revPBE+D3 predicts that Re2P (Pnma) has an elastic constant C33 of 562 GPa, an elastic constant C44 of 244 GPa and an elastic constant C66 of 195 GPa.

revPBE+D3 predicts that ceria (CeO2) (Fm-3m) (remark: without LO-TO splitting) has a top optical phonon of 430 cm⁻¹. Measurements on it find a highest zone-centre phonon of 464 cm⁻¹ (cubic fluorite, ceramic, 300 K, Raman scattering).

HSE06+D3 predicts that rock salt potassium bromide (Fm-3m) has a calculated least direct gap of 5.76 eV. When it is measured, the band gap is 7.4 eV.

DFT (PBE) gives L12 FePt3 (Pm-3m) a volume of 14.9 Å³ per atom. Measurements on FePt3 (Pm-3m) find a volume of 14.42 Å³/atom (diffraction).

DFT-LDA predicts that skutterudite rhodium triarsenide has an elastic constant C33 of 259 GPa, an elastic constant C44 of 77.4 GPa and an elastic constant C66 of 77.4 GPa.

MS2 predicts that Na2Ta4O11 (R-3c) has a calculated least direct gap of 3.91 eV. In the lab, it shows a smallest direct gap of 4.5 eV (powder, UV-vis diffuse reflectance).

r2SCAN+rVV10 predicts that zinc-blende ZnS (F-43m) has a static permittivity of 8.4. In the lab, it shows a static permittivity of 8.3 (sphalerite, mineral).

revTPSS predicts that Na2CdGe2S6 (Cc) has a volume of 24.7 Å³ per atom. When Na2CdGe2S6 (Cc) is measured, the volume is 23.99 Å³/atom (296 K, diffraction).

r2SCANh gives gadolinium cuprate (I4/mmm) a spin moment of Gd of 6.87 μB and a spin moment of Cu of 0.61 μB.

optB88-vdW gives lanthanum calcium oxyborate (Cm) an isotropic shear modulus of 39.8 GPa, an isotropic Young's modulus of 105 GPa, an isotropic Poisson's ratio of 0.325, an elastic constant C11 of 155 GPa, an elastic constant C12 of 66.7 GPa and an elastic constant C13 of 83.3 GPa.

r2SCAN+D4 gives Ca12Al14O33 (I-4) (remark: without LO-TO splitting) a top optical phonon of 939 cm⁻¹.

HSEsol gives epsilon-iron monosilicide an isotropic shear modulus of 136 GPa, an isotropic Young's modulus of 323 GPa, an isotropic Poisson's ratio of 0.189, an elastic constant C11 of 339 GPa, an elastic constant C12 of 90.5 GPa and an elastic constant C13 of 90.5 GPa. In experiments on it, the shear modulus is 116.5 GPa (ultrasonic interferometry with synchrotron X-rays), the Young's modulus is 310 GPa, the C11 is 316.7 GPa (single crystal, 300 K) and the C12 is 112.9 GPa (single crystal, 292.8 K, ultrasonic pulse-echo).

revTPSS gives VCl3 (R-3) (remark: it relaxed far from the starting structure) a volume of 30.2 Å³ per atom. Measurements on VCl3 (R-3) find a volume of 22.62 Å³/atom (diffraction).

optB86b-vdW predicts that tetragonal silver gallium sulfide has a bulk modulus of 66 GPa. When it is measured, the bulk modulus is 72.2 GPa (average of published measurements).

PBE+U predicts that β-magnesium molybdate (C2/m) has a volume of 13.9 Å³ per atom. Experimentally, it has a volume of 13.23 Å³/atom (293 K, diffraction).

optB86b-vdW gives chalcopyrite CuGaTe2 (I-42d) a lattice constant a of 6.050 Å and a lattice constant c of 12.078 Å. When CuGaTe2 (I-42d) is measured, a = 6.013, c = 11.92 Å (chalcopyrite).

MS2 predicts that sinoite (disilicon dinitride oxide) has a lattice constant a of 8.884 Å, a lattice constant b of 5.496 Å and a lattice constant c of 4.849 Å. In experiments on it, a = 8.872, b = 5.492, c = 4.849 Å (diffraction, on the paper's own axes).

vdW-DF2 gives alpha-Bi2O3 (P21/c) a calculated band gap of 2.21 eV. In the lab, it shows a band gap of 2.85 eV (α, monoclinic).

RPBE gives hexagonal perovskite Ba5Nb4O15 a lattice constant a of 5.905 Å and a lattice constant c of 12.076 Å. As measured, it has a = 5.79, c = 11.794 Å (powder XRD).

G0W0@PBE gives Nowotny–Juza lithium zinc phosphide (geometry: r2SCAN) a calculated band gap of 1.94 eV. In experiments on it, the band gap is 2.04 eV (optical measurement at room temperature).

r2SCAN+rVV10 predicts that D023 HfAl3 (I4/mmm) has an energy of formation of -0.44 eV per atom. In the lab, it shows a formation enthalpy of -148 kJ/mol (powder, 300 K, high-temperature direct drop calorimetry).

optB88-vdW gives cyclohexasulfur (sulfur) a longitudinal speed of sound of 3.36 km/s, a transverse speed of sound of 1.97 km/s and a Debye temperature of 221 K. Experimentally, S (orthorhombic, Fddd) has a Debye temperature of 165 K (0 to 10 K, calorimetric).

r2SCAN+D3, with HSE06's ε∞ gives HoFeO3 (Pnma) a static permittivity of 27.2.

vdW-DF-cx gives demicheleite-(Cl) (bismuth sulfochloride) an energy of formation of -0.76 eV per atom. Experimentally, BiSCl (Pnma) has a formation enthalpy of -207.5 kJ/mol (powder, 298 K, decomposition pressure measurements).